Calculations on ordered Zr$_{0.5}$Ti$_{0.5}$O$_{2}$ in P2$_{1}$2$_{1}$2 ((010) in-plane biaxial strain of -1%) with PBE yield a length of lattice vector a of 4.718 Å, a lattice constant b of 5.178 Å, a c of 5.647 Å, a mass density of 4.889 g/cc, a mean nearest-neighbour (NN) spacing of 1.963 Å and a minimum first-shell distance around Zr of 2.031 Å. When unstrained Zr0.5Ti0.5O2 (orthorhombic, Pbcn) is measured, the density is 5.15 g/cm³ (theoretical density from unit cell).

With PBEsol, we obtain for cubic ZrO2 in Fm-3m (at 9 GPa) a mean atomic volume of 10.5 Å3/atom. As measured, ZrO2 (Fm-3m) at ambient pressure has a volume of 10.99 Å³/atom (diffraction).